First-principles data

- Al₂ZnSrO₅ [C2]: SevenNet-0+D3(BJ) (machine-learned potential) lowest optical phonon at the zone centre (negative if imaginary) 43.52 cm⁻¹
- KAg2AlF6 [Fm-3m]: MS0 calculated smallest direct gap 3.071 eV
- CuTaTiC [R3m]: PBEsol resistivity times mean free path, ρλ (mean over directions) 24.19 10⁻¹⁶ Ω m², resistivity times mean free path, ρλ (in the basal plane) 21.27 10⁻¹⁶ Ω m², resistivity times mean free path, ρλ (along c) 33.32 10⁻¹⁶ Ω m², Poisson's ratio (Hill average) 0.379
- Ag₃Ni₂ [R3̄m], at the lattice parameters of Pt₂Ag₃: PBEsol magnetic moment 0.11 μB per atom
- Pb₅CuY [P4/mmm]: PET-OMat-S (machine-learned potential) shear modulus (Hill average) 5.37 GPa, Young's modulus (Hill average) 15.52 GPa, elastic constant C11 49.81 GPa, elastic constant C12 49.07 GPa, elastic constant C13 37.39 GPa, elastic constant C33 71.11 GPa
- coloradoite (HgTe), uniaxial strain ε = -1% along [111]: Stillinger-Weber (force field) (remark: without LO-TO splitting) highest zone-center phonon 172 cm⁻¹; vs measured: HgTe (zinc blende, F-43m): highest zone-centre phonon 116 cm⁻¹ (film, 1.5 K, resonant Raman scattering)
- ZnMgPd₁₀ [C2/m]: r²SCAN volume 14.9 Å³ per atom
- Al₂Ga₂Te₃Se₃ [Cm]: r²SCAN+rVV10 volume 26.0 Å³ per atom